DFT (LDA) run on AsGa3Sb2 [I-4m2], cell parameters taken from In3AsSb2 (remark: doubtful) finished: elastic constant C44 = 26.17 GPa, Poisson's ratio (Hill average) = 0.063, longitudinal speed of sound in a polycrystal = 3.326 km/s, transverse speed of sound in a polycrystal = 2.272 km/s, elastic Debye temperature = 233.2 K
PET-OMat-S (machine-learned potential) run on F6HfNi [Fm-3m] finished: volume = 16.2 Å³/atom
MACE-MPA-0 (machine-learned potential) run on HgBa2CuO4 [P4/mmm], +3% biaxial strain in the (001) plane, other dimensions held (remark: without LO-TO splitting) finished: top optical phonon = 580 cm-1
DFT-PBE run on W2Al [P42/mnm], -0.5% biaxial strain in the (110) plane finished: lattice constant a = 9.594 Å, lattice constant c = 4.989 Å, density = 14.27 g/cm³, mean distance to the nearest neighbour = 2.561 Å, shortest distance from W to its first shell of neighbours = 2.480 Å, longest distance from W to its first shell of neighbours = 3.174 Å
PET-OMAD-S (machine-learned potential) run on ordered Hf0.5Ti0.5C [P4/mmm] finished: volume = 11.2 Å³/atom
PET-MAD-S 1.6 (machine-learned potential) run on SiTa [Cmmm] finished: volume = 15.7 Å³/atom
SevenNet-l3i5 (machine-learned potential) run on B2 AgMg finished: volume = 18.6 Å³/atom; vs measured: volume 17.64 Å³/atom (diffraction)
PET-OMAD-S (machine-learned potential) run on TlPbI3 [Pm-3m] finished: energy of formation = -0.58 eV/atom
SCAN run on CdPbSTe [R3m] finished: hole mass (harmonic mean over directions) = 0.441 m_e
DFT-PBEsol run on NiSi4Ti2Zr [Pm] finished: volume = 15.1 Å³/atom
hybrid DFT (HSE06) run on HfMoN2 [P4/mmm] finished: calculated band gap = 0.00 eV
DFT-PBE run on In2GaAs3 [Imm2] finished: energy of formation = -0.27 eV/atom